{"formula": "KLaVO4", "sg": "Pbcm", "xc": "PBE+U", "mean atomic volume [Å³ per atom]": 14.4}
{"formula": "TiWCN", "sg": "R3m", "xc": "DFT (r2SCAN)", "calculated electronic band gap [eV]": 0.00}
{"formula": "Al5BN3P3", "sg": "Cm", "case": "pressure: 3 GPa", "xc": "DFT (LDA)", "mean atomic volume [Å³ per atom]": 13.2}
{"formula": "NaZnO4", "sg": "P2/m", "case": "uniaxially strained by +0.75% along [010]", "xc": "DFT (PBEsol)", "unit-cell parameter a [Å]": 3.942, "unit-cell edge length b [Å]": 3.191, "cell parameter along the c axis [Å]": 5.121, "density [g/cm^3]": 3.931, "average nearest-neighbor distance ⟨d_NN⟩ [Å]": 1.669, "shortest Zn–neighbor distance in the first coordination shell [Å]": 2.094}
{"formula": "CoAg", "sg": "Fdd2", "xc": "DFT (PBE)", "density of states within about 0.4 eV of the Fermi energy [states/eV per atom]": 1.064, "spin polarization near the Fermi level [%]": -69.66, "maximum local spin moment [μ_B]": 1.757, "total-energy difference E − E(ordered P-6m2) [meV atom⁻¹]": -20.25}
{"formula": "yttrium orthotantalate", "sg": "P-4m2", "xc": "PW91", "calculated E_g (direct) [eV]": 2.862, "lab value": "YTaO4 (C2/c): optical gap = 5.0 eV (single crystal, absorption edge from Tauc plots of polarized transmittance)"}
{"formula": "HfNb2TiSi8", "sg": "Cm", "xc": "r2SCAN+rVV10", "density of states within about 0.4 eV of the Fermi energy [states/eV per atom]": 0.370}
{"formula": "MnFeCo4Ni2", "sg": "P3m1", "case": "+2% (0001) biaxial strain", "xc": "DFT (LDA)", "net spin moment [μB/atom]": 1.01}